{"compound": "Ge2STe", "space_group": "Cm", "method": "GGA-PBEsol", "volume [Å³/atom]": 22.6}
{"compound": "SeS2", "space_group": "No. 5", "method": "revPBE+D3(BJ)", "volume [Å³/atom]": 22.1}
{"compound": "bcc Na", "method": "GGA-PBE", "volume [Å³/atom]": 36.5, "measured": "volume = 37.98 Å³/atom (78 K, diffraction)"}
{"compound": "Ba2SrPbF4Cl2I2", "space_group": "Pm", "method": "SevenNet-l3i5+D3(BJ) (machine-learned potential)", "volume [Å³/atom]": 25.2}